DFT results

* La2SrIn (P4/mmm): r2SCAN+SOC average volume per atom 36.6 Å³/atom
* iron monosilicide (R-3m): SCAN+rVV10 average volume per atom 10.0 Å³/atom
* MgGe3S2Se2 (R-3m): HSE06 average volume per atom 20.6 Å³/atom
* MgZn3S2Te2 (R3m): PBEsol average volume per atom 24.4 Å³/atom
* θ-alumina: PBEsol average volume per atom 9.4 Å³/atom; vs experiment: volume 9.37 Å³/atom (diffraction)
* α-zinc diphosphide, +3% biaxial strain in the (001) plane: r2SCAN average volume per atom 20.4 Å³/atom; vs experiment: unstrained ZnP2 (P43212): volume 19.82 Å³/atom (diffraction)
* GaB2P3 (P3m1), -1.6% biaxial strain in the (0001) plane: TM average volume per atom 13.7 Å³/atom
* NbO2F (Cc): LDA average volume per atom 13.3 Å³/atom
* Mg-Ag compound MgAg2 (C2/c): N12 average volume per atom 17.5 Å³/atom
* Zn3Al3SbAs2Se3 (Cm): PBEsol+D3 average volume per atom 23.0 Å³/atom
* γ-TiAl (P4/mmm): BEEF-vdW average volume per atom 16.2 Å³/atom
* La-Pd-Ag compound LaPd4Ag2 (I4/mmm): vdW-DF-C09 average volume per atom 17.7 Å³/atom
* La-Au-Ag compound LaAu2Ag2 (I4/mmm): HSE06 average volume per atom 22.4 Å³/atom
* magnetite (Fe3O4) (Fd-3m), at 15 GPa: CHGNet 0.3.0 (machine-learned potential) average volume per atom 10.2 Å³/atom; vs experiment: Fe3O4 (Fd-3m) at ambient pressure: volume 10.56 Å³/atom (diffraction)
* L12 Ni3Ge, +0.8% uniaxial strain along [111]: r2SCAN-L average volume per atom 11.3 Å³/atom
* Sr-Cu-Al compound SrCuAl3 (Fmm2): r2SCAN+SOC average volume per atom 20.2 Å³/atom